DFT results

| Compound | Space group | Case | Theory | Computed band gap [eV] | experiment |
|---|---|---|---|---|---|
| VSiO$_{4}$ | I4$_{1}$md | - | HSE06+D3(BJ)-ATM | 2.9 | - |
| YAl$_{3}$Ga$_{2}$N$_{6}$ | P3m1 | (0001) in-plane biaxial strain of -2.4% | HSE06 | 1.2 | - |
| HfSnO$_{4}$ | I4$_{1}$/a | - | MS2 | 3.5 | - |
| CaMg14Nb | P-6m2 | -0.8% biaxial strain in the (0001) plane | GGA-PBE | 0.0 | - |
| ZnSiSe$_{3}$ | Cm | at p = 1 GPa | HSE06@PBE | 1.1 | - |
| galena (PbS) | Fm$\bar{3}$m | - | LDA | 0.2 | band gap 0.41 eV (cubic, 298 K) |
| LiCuO | Cmcm | - | GGA-PBEsol | 0.8 | - |
| nitratine (NaNO$_{3}$) | - | - | HSE03 | 4.7 | - |
| TiMoTe4 | - | sheet | LDA (VWN) | 0.0 | - |
| LaCuOSe | P4/nmm | (001) in-plane biaxial strain of -0.8% | GW (G₀W₀@PBE) | 2.5 | unstrained LaCuOSe (P4/nmm): band gap 2.82 eV |
| ZrCl$_{4}$ | P2/c | (010) in-plane biaxial strain of +1.2% | HSE06@PBE | 5.2 | - |
| Al7PAs6 | R3 | - | PBE0 | 2.8 | - |
| ZrTi$_{3}$Si$_{4}$ | Cc | (001) in-plane biaxial strain of +1.5% | GGA-PBE | 0.0 | - |
| Ti3MoCN | Imm2 | +1.5% uniaxial strain along [010] | GGA-PBE | 0.0 | - |
| KLiBi2O6 | R32 | on the lattice of KLiNb2O6 | GGA-PBEsol | 0.5 | - |
| Li$_{3}$N | P6/mmm | (10$\bar{1}$0) in-plane biaxial strain of -1.5% | GW (G₀W₀@PBE) | 1.8 | unstrained Li3N (P6/mmm): band gap 2.2 eV (300 K) |